Computed values

1. PtSSe in R-3m: rVV10 volume 21.1 Å³ per atom
2. TeS2 in R-3m: LDA volume 23.5 Å³ per atom
3. Zn2ZrLaSb2 in P-3m1: r²SCAN volume 23.5 Å³ per atom
4. CuYOSe in P4/nmm: LDA+U volume 15.5 Å³ per atom
5. Sc2N in R-3m: HSEsol volume 15.5 Å³ per atom
6. TaMg2O3 in C2/m: HSE06 volume 9.9 Å³ per atom
7. Al4IrPdLa2 in Amm2: BEEF-vdW volume 21.3 Å³ per atom
8. Ti3MoSi2 in Fmm2: rVV10 volume 15.3 Å³ per atom
9. TiLuSbO6 in P312: SevenNet-0 (machine-learned potential) volume 12.4 Å³ per atom
10. ordered LaCr2Si0.5Ge1.5C in I4mm: GGA-PBEsol volume 14.6 Å³ per atom
11. ordered Al0.25In0.25Ga0.5P0.75As0.25 in Cm: r²SCAN volume 22.2 Å³ per atom
12. MgZn3F8 in Immm: r²SCAN volume 11.4 Å³ per atom
13. GaInFeMn in Pmmm, biaxial ε∥ = -2%, (010) plane: r²SCAN volume 15.1 Å³ per atom
14. ordered Mg0.25Cd0.5Zn0.25Te in R3m: BEEF-vdW volume 34.9 Å³ per atom
15. CuLaCa2Ba in P4/mmm: optB88-vdW volume 37.4 Å³ per atom
16. TiSi2C3 in P3m1, pressurized to 10 GPa: r²SCAN volume 10.7 Å³ per atom
17. BiK2CsF6 in R3: r²SCAN+D3(BJ)-ATM volume 20.9 Å³ per atom
18. rhombohedral GeTe: optB88-vdW volume 29.9 Å³ per atom [experimental value: GeTe (Fm-3m): volume 27.16 Å³/atom (diffraction)]
19. PtSrGe2 in R-3m: r²SCAN volume 21.8 Å³ per atom
20. CuSb2 in Pnnm: r²SCAN+SOC volume 23.1 Å³ per atom
21. TiSnO4 in I-4m2: GGA-PBEsol volume 12.7 Å³ per atom
22. ordered CdGeAs0.5P1.5 in C2, +1% uniaxial deformation along [100]: r²SCAN+rVV10 volume 22.9 Å³ per atom
23. Cu4Rh in C2/m: GGA-PBEsol volume 11.9 Å³ per atom
24. CuSiP2 in I-42d: PET-MAD-S 1.6 (machine-learned potential) volume 17.7 Å³ per atom